First-principles data

[a hybrid's calculation of manganese's light (HSE06 ΔSCF on r²SCAN+U's structure, scaled to measurement)] ZnSrO2 (space group No. 62): Mn²⁺ emission energy = 2.143 eV
[a hybrid's calculation of manganese's light (HSE06 ΔSCF on r²SCAN+U's structure, scaled to measurement)] MgCa2BaSi2O8 (space group No. 147): Mn²⁺ emission energy = 1.894 eV
[a hybrid's calculation of manganese's light (HSE06 ΔSCF on r²SCAN+U's structure, scaled to measurement)] Sr3TeO6 (space group No. 14): Mn²⁺ emission energy = 2.327 eV
[a hybrid's calculation of manganese's light (HSE06 ΔSCF on r²SCAN+U's structure, scaled to measurement)] BeCdS2 (space group No. 33): Mn²⁺ emission energy = 2.157 eV
[a hybrid's calculation of manganese's light (HSE06 ΔSCF on r²SCAN+U's structure, scaled to measurement)] Be3ZnO4 (space group No. 121): Mn²⁺ emission energy = 2.247 eV
[a hybrid's calculation of manganese's light (HSE06 ΔSCF on r²SCAN+U's structure, scaled to measurement)] MgZn4S5 (space group I-4), ion: Mn2+, site: Zn: Mn²⁺ emission energy = 2.135 eV
[a hybrid's calculation of manganese's light (HSE06 ΔSCF on r²SCAN+U's structure, scaled to measurement)] CaSiTeO6 (space group No. 149), ion: Mn2+: Mn²⁺ emission energy = 2.419 eV
[a hybrid's calculation of manganese's light (HSE06 ΔSCF on r²SCAN+U's structure, scaled to measurement)] MgGeTeO6 (space group No. 163): Mn²⁺ emission energy = 2.146 eV